Simulation summary

BiBr3 [C2/m, #12], +0.5% biaxial strain in the (001) plane by r2SCAN+rVV10 → lowest optical phonon frequency at Γ (imaginary shown as negative) 34.39 cm^-1
Te2Se [R3m, #160], -3% biaxial strain in the (0001) plane, other dimensions held by MACE-MPA-0+D3(BJ) (machine-learned potential) → strain energy 15.78 meV/atom, mean biaxial stress (tension positive) -3.069 GPa
Zn2OSe [I-42d] by DFT-HSE06 → electron band mass 0.15 mₑ
CdIr2Sn2 [P-3m1, #164] by DFT-r2SCAN → lowest optical phonon frequency at Γ (imaginary shown as negative) 71.15 cm^-1
VCo3Al2 [P4/mmm], -2.4% uniaxial strain along [001] by DFT-r2SCAN → DOS near EF (about ±0.2 eV) 0.508 states/eV per atom, spin polarisation of the electronic states near the Fermi level 79.09 %, maximum local spin moment 0.993 μ_B, strain energy 3.099 meV/atom, axial stress under uniaxial loading (tensile positive) -4.288 GPa
zinc blende InN, -1.5% biaxial strain in the (110) plane by SevenNet-l3i5 (machine-learned potential) (remark: without LO-TO splitting) → ω_max(Γ) 442 cm^-1; vs observed: InN (F-43m): highest zone-centre phonon = 457 cm⁻¹ (film, Raman scattering)
Ge6SiC [P3m1, #156], -1.5% biaxial strain in the (0001) plane by PET-OMAD-S (machine-learned potential) → lowest optical phonon frequency at Γ (imaginary shown as negative) 46.21 cm^-1
Y3Ga5O4 [C2, #5] by DFT-PBEsol → DOS near EF (about ±0.4 eV) 0.294 states/eV per atom